Simulation summary

ReMo2S5Se, sheet, biaxial strain ε_∥ = +0.8% by PBE (remark: doubtful) -> density of states within about 0.2 eV of the Fermi energy 0.382 states/eV per atom
Sn3S5Se [Cm], strained +2.25% in shear between [100] and [010] by PBE+D3(BJ) (remark: doubtful) -> harmonic average of the effective mass of holes over crystal directions 0.810 m_0
Al2YbLaO6 [P-3m1] by PBEsol -> effective mass of electrons 0.39 m_0
Ti2BiKO6 [P4/mmm] by PBEsol -> E_f -2.47 eV per atom
Mg3PAs [Cmme] by HSE06 -> calculated band-gap energy 1.13 eV
alpha-InCuSe2, biaxially strained by -1.5% in the (001) plane by PBEsol -> calculated band-gap energy 0.00 eV [observed: unstrained InCuSe2 (chalcopyrite, I-42d): band gap 1.05 eV]
β-Sn [I4_1/amd], biaxially strained by +2% in the (001) plane by PBEsol -> lattice parameter a 5.945 angstrom, c-axis length 3.123 angstrom, volumetric mass density 7.144 g/cm³, average nearest-neighbor distance ⟨d_NN⟩ 3.073 angstrom, shortest Sn nearest-neighbour distance 3.073 angstrom, longest center-to-vertex distance in the Sn coordination polyhedron 3.123 angstrom [observed: unstrained Sn (beta (white tin), I41/amd): a = 5.832, c = 3.182 Å (298 K, average of several determinations); unstrained Sn (white tin (β, body-centred tetragonal), I41/amd): density 7.3 g/cm³]
MgGePBi [R3m], +1.6% strain applied along the [1-100] axis by PBE -> lattice parameter a 3.654 angstrom, volumetric mass density 5.247 g/cm³, average nearest-neighbor distance ⟨d_NN⟩ 2.610 angstrom, shortest Mg nearest-neighbour distance 2.528 angstrom, longest center-to-vertex distance in the Mg coordination polyhedron 2.528 angstrom
tetragonal Ru2Si3, biaxially strained by +0.75% in the (001) plane by PBEsol -> lattice parameter a 5.592 angstrom, c-axis length 8.793 angstrom, volumetric mass density 6.919 g/cm³, average nearest-neighbor distance ⟨d_NN⟩ 2.328 angstrom, shortest Si nearest-neighbour distance 2.304 angstrom, longest center-to-vertex distance in the Si coordination polyhedron 2.431 angstrom [observed: unstrained Ru2Si3 (tetragonal, P-4c2): density 6.96 g/cm³ (300 K); unstrained Ru2Si3 (P-4c2): a = 5.526, c = 8.823 Å (diffraction)]
Al2SiO5 [Cmcm] by PBE+D3 -> E_f -2.86 eV per atom [observed: Al2SiO5 (sillimanite, Pnma): formation enthalpy -2587.8 kJ/mol, or -3.3525 eV/atom (298 K)]
V2CdN2O10 [Fdd2] by r2SCAN -> largest single-site spin moment (m_max) 1.070 μB
BeCd2SSe2 [I-4m2] by SevenNet-l3i5 (machine-learned potential) -> Voigt–Reuss–Hill shear modulus 19.21 GPa, aggregate Young's modulus Y (VRH) 51.63 GPa, second-order elastic constant C11 82.92 GPa, second-order elastic constant C12 28.13 GPa, second-order elastic constant C13 48.61 GPa, second-order elastic constant C33 86.03 GPa
Ti4Al2CO [P-3m1] by PBEsol -> N(E_F) 0.391 states/eV per atom
Mo2TiNbN4 [Pmmm] by PBEsol -> volume per atom 9.9 A^3/atom
zincblende ZnSe [F-43m], biaxially strained by +1.2% in the (001) plane by PBEsol (remark: doubtful) -> static dielectric constant ε_0 10.5 [observed: unstrained ZnSe (zincblende, F-43m): static permittivity 9.2]
Ge8STe7 [Pmmm] by LDA (remark: doubtful: the gap is so narrow that the bands may be crossed or inverted) -> calculated band-gap energy 0.11 eV